Calculated properties

AgZnTe2 (Aem2) was studied in DFT (r2SCAN) (remark: doubtful: it includes the strain energy of another functional's geometry), where its E_form equals -0.2 eV/atom.
Within DFT (PBEsol), Ti2Fe3Co2 (Cm) (remark: doubtful) is found to have an E_form of -0.1 eV/atom.
monoclinic CoGe (C2/m) was studied in PET-OMat-S (machine-learned potential), where its E_form equals -0.2 eV/atom.
Within MACE-MPA-0 (machine-learned potential), Nb3Ru2Mo3 (Immm) is found to have an E_form of -0.1 eV/atom.
PtNi3Se6 (R3) was studied in r2SCAN+rVV10, where its E_form equals -0.3 eV/atom.
Within MACE-MPA-0 (machine-learned potential), FePtPdNi (Pmm2) is found to have an E_form of -0.1 eV/atom.
Within DFT (PBEsol), CaZrSO6 (P312) is found to have an E_form of -2.3 eV/atom.
MgLi4P2 (Cmmm) was studied in r2SCAN+D3(BJ), where its E_form equals -0.4 eV/atom.
Within DFT (PBEsol), Pb4SSe2Te (Imma) (Imma order with 62% unlike pairs) is found to have an E_form of -0.5 eV/atom.
Within mBEEF, VRuCoGa (P4mm) is found to have an E_form of -0.5 eV/atom.
Within r2SCAN-L, Ge4SSe2Te (R3m) is found to have an E_form of -0.2 eV/atom.
Sn6GeSi5 (P3m1) was studied in vdW-DF3-opt2, where its E_form equals 0.2 eV/atom.
Pd5In2 (Cccm) was studied in hybrid DFT (HSE06) (remark: doubtful: it includes the strain energy of another functional's geometry), where its E_form equals -0.6 eV/atom.
Rb2MgH4 (I4/mmm) was studied in RPA@r2SCAN (remark: doubtful: it includes the strain energy of another functional's geometry), where its E_form equals -0.3 eV/atom.
IrGa (P6_3/mmc) was studied in hybrid DFT (HSE06), where its E_form equals -0.3 eV/atom. Measurements on IrGa (Pm-3m) find a formation enthalpy of -86.6 kJ/mol (298 K, direct synthesis calorimetry).
TlInCuCl2Br2 (Cmcm) was studied in PET-MAD-S 1.6 (machine-learned potential), where its E_form equals -0.9 eV/atom.
Within BEEF-vdW, ReW2MoSe8 (Imm2) (remark: doubtful: it includes the strain energy of another functional's geometry) is found to have an E_form of -0.4 eV/atom.
Sn2GeSi5 (Cmm2) was studied in DFT-LDA, where its E_form equals 0.1 eV/atom.
BaPdPb3 (I4mm) was studied in DFT (r2SCAN), where its E_form equals -0.6 eV/atom.
Na3VSSe3 (R3m) was studied in BLYP (remark: doubtful: it includes the strain energy of another functional's geometry), where its E_form equals -1.1 eV/atom.
YScNb2Si2 (Ima2) was studied in SevenNet-0 (machine-learned potential), where its E_form equals -0.6 eV/atom.
Rb2Te5 (C2/m) was studied in DFT-LDA (remark: doubtful: it includes the strain energy of another functional's geometry), where its E_form equals -0.5 eV/atom.
HfCoNiSi2 (Cccm) was studied in MACE-MPA-0 (machine-learned potential), where its E_form equals -0.8 eV/atom.
Within TM, AlB2-type ScB2 is found to have an E_form of -0.9 eV/atom. Experiment gives it a formation enthalpy of -307 kJ/mol (AlB2 type, solution calorimetry).
RaCaScPO6 (F-43m) was studied in DFT (r2SCAN), where its E_form equals -2.9 eV/atom.
Within DFT (PBEsol), Rb3SiTe3 (C2/m) is found to have an E_form of -0.8 eV/atom.
Within PET-OMAD-S (machine-learned potential), Lu3CP (Cmcm) is found to have an E_form of -0.8 eV/atom.
W3Ta2MoAl2 (Pm) was studied in AM05 (remark: doubtful: it includes the strain energy of another functional's geometry), where its E_form equals -0.1 eV/atom.
Hg4SnS3Te2 (R3m) was studied in optB88-vdW (remark: doubtful: it includes the strain energy of another functional's geometry), where its E_form equals -0.3 eV/atom.
Within DFT (PBEsol), CaNiO3 (Pm-3m) (remark: doubtful) is found to have an E_form of -1.6 eV/atom.
Ta5Nb5Mn2 (Pmmm) was studied in DFT-LDA (remark: doubtful: it includes the strain energy of another functional's geometry), where its E_form equals 0.0 eV/atom.
Within r2SCAN-L, BeAg2SnTe4 (Ama2) (remark: doubtful: it includes the strain energy of another functional's geometry) is found to have an E_form of -0.2 eV/atom.